formula & symmetry & case & method & remark & highest Γ-point phonon frequency [cm-1] & lab value \\
\hline
AlPdGa & P$\bar{6}$m2 & - & PET-OMat-S (machine-learned potential) & without LO-TO splitting & 212 & - \\
L12 Ni$_3$Co & - & - & r²SCAN & without LO-TO splitting & 292 & - \\
NbWMo2 & P4/mmm & - & r²SCAN & without LO-TO splitting & 273 & - \\
BaAgSeF & P4/nmm & +3% [100] uniaxial strain & r²SCAN & without LO-TO splitting & 262 & - \\
BaCuAs2 & Cmcm & on the lattice of BaPdAs2 & SevenNet-l3i5 (machine-learned potential) & without LO-TO splitting & 162 & - \\
AgTlSe2 & R-3m & +2.4% biaxial strain in the (11-20) plane, other dimensions held & PET-MAD-S 1.6 (machine-learned potential) & without LO-TO splitting & 109 & - \\
RbZnSb & P-6m2 & - & PET-MAD-S 1.6 (machine-learned potential) & without LO-TO splitting & 204 & - \\
NbSi & Cmcm & - & PET-OMAD-S (machine-learned potential) & without LO-TO splitting & 426 & - \\
GaAlPBi & P3m1 & - & PET-OMat-S (machine-learned potential) & without LO-TO splitting & 345 & - \\
Ba$_3$SrTaNbS$_9$ & P3m1 & - & PBEsol & without LO-TO splitting & 447 & - \\
Ca2SCl2 & P-3m1 & - & HSE06+D3 & without LO-TO splitting & 292 & - \\
YZrSnC & P$\bar{3}$m1 & - & HSE06 & without LO-TO splitting & 520 & - \\
2H-TaS2 & P63/mmc & - & HSE06+D3(BJ) & without LO-TO splitting & 422 & highest zone-centre phonon = 404 cm⁻¹ (2H, single crystal, 300 K, Raman spectroscopy) \\
Fr$_5$CuO$_2$Po & P4/mmm & - & r²SCAN & without LO-TO splitting & 601 & - \\
NbZrCN & R3m & using the VZrCN cell parameters & HSE06 & without LO-TO splitting & 728 & - \\
Y$_2$PtCu & Amm2 & - & PET-OMat-S (machine-learned potential) & without LO-TO splitting & 167 & - \\
ordered Ge$_{0.5}$Sn$_{0.5}$O$_2$ & Cmmm & - & PBEsol & without LO-TO splitting & 773 & - \\
Li$_2$TlPO$_4$ & I$\bar{4}$2m & -1.5% [100] uniaxial strain & PET-MAD-S 1.6 (machine-learned potential) & without LO-TO splitting & 966 & - \\
InSnSb & F$\bar{4}$3m & using the AgSnSb cell parameters & PET-OMat-S (machine-learned potential) & without LO-TO splitting & 141 & - \\
ordered Nb$_{0.2}$Ta$_{0.8}$ & I4/mmm & - & SevenNet-0 (machine-learned potential) & without LO-TO splitting & 136 & - \\
cubic mercuric fluoride & - & - & PET-OMAD-S (machine-learned potential) & without LO-TO splitting & 230 & - \\
Li$_2$SiSe$_3$ & Imm2 & - & SevenNet-0 (machine-learned potential) & without LO-TO splitting & 434 & - \\
BaTeBr & Immm & - & optPBE-vdW & without LO-TO splitting & 168 & - \\
Ac2O3 & P-3m1 & at 8 GPa & PET-OMat-S+D3(BJ) (machine-learned potential) & without LO-TO splitting & 455 & - \\